{"compound": "Ga₅As₄Sb", "space_group": "#160", "system": "(112̄0) facet, slab thickness = 6.1 Å", "method": "r²SCAN", "theoretical Eg [eV]": 0.4}
{"compound": "hafnium titanium oxide (HfTiO₄)", "space_group": "#141", "method": "LDA", "theoretical Eg [eV]": 3.6, "measured": "HfTiO4 (orthorhombic, Pbcn): optical gap 3.42 eV (film, as deposited, indirect allowed transition, XPS Hf:Ti 0.48:0.52, optical absorption)"}
{"compound": "As₂Se₃", "space_group": "#14", "system": "nanosheet, 1-layer-thick film", "method": "HSEsol", "theoretical Eg [eV]": 2.2, "measured": "bulk As2Se3 (P21/c): band gap 1.85 eV"}
{"compound": "tin selenide (SnSe₂)", "space_group": "#227", "method": "HSE06@PBE", "theoretical Eg [eV]": 0.9, "measured": "SnSe2 (phase not stated): band gap 1.0 eV (indirect, bulk)"}
{"compound": "KSbS2", "space_group": "C2/c", "system": "(001) surface, 14.8 Å film", "method": "LDA", "theoretical Eg [eV]": 1.3, "measured": "bulk KSbS2 (C2/c): band gap 1.67 eV (polycrystal, 300 K, database entry flagged as not calculated)"}
{"compound": "CdCl2-type NiCl₂", "system": "nanosheet, 4-layer stack", "method": "GGA-PBE", "theoretical Eg [eV]": 1.1, "measured": "bulk NiCl2 (R-3m): band gap 4.7 eV"}
{"compound": "TiPd₂Te₄Se₂", "space_group": "#156", "system": "nanosheet, 1-layer-thick film", "method": "GGA-PBE", "theoretical Eg [eV]": 0.0}
{"compound": "palladium selenide (PdSe₂)", "space_group": "#205", "system": "(100) facet, slab thickness = 6.3 Å", "method": "r²SCAN", "remark": "doubtful: so small a gap may close between the k-points", "theoretical Eg [eV]": 0.1, "measured": "bulk PdSe2 (Pbca): band gap 0.4 eV (thermal gap)"}